crystal & space group & case & expt. & method & V/N [Å3/atom] \\
\hline
rhombohedral NiPdPtFe & No. 160 & - & - & PET-OMat-S (machine-learned potential) & 13.6 \\
Sn2GeSi2 & R3m & +2% biaxial strain in the (0001) plane & - & PET-MAD-S 1.6 (machine-learned potential) & 27.2 \\
InAlN2 & P3m1 & at 6 GPa & - & PET-OMat-S (machine-learned potential) & 12.8 \\
Fe3Sb & Pm-3m & - & - & DFT (PBEsol) & 13.3 \\
orthorhombic ScGeSbTe$_4$ & No. 22 & I$\bar{4}$m2-ordered & - & PET-OMat-S (machine-learned potential) & 31.1 \\
zinc blende boron nitride & - & - & volume 5.91 Å³/atom (diffraction) & PET-OMat-S+D3(BJ) (machine-learned potential) & 5.9 \\
trigonal GaAlN$_2$ & No. 156 & - & - & DFT (PBEsol) & 10.9 \\
hexagonal magnesium diboride & - & uniaxially strained by +3% along [1$\bar{1}$00] & unstrained MgB2 (P6/mmm): volume 9.68 Å³/atom (diffraction) & PBE+D4 & 9.7 \\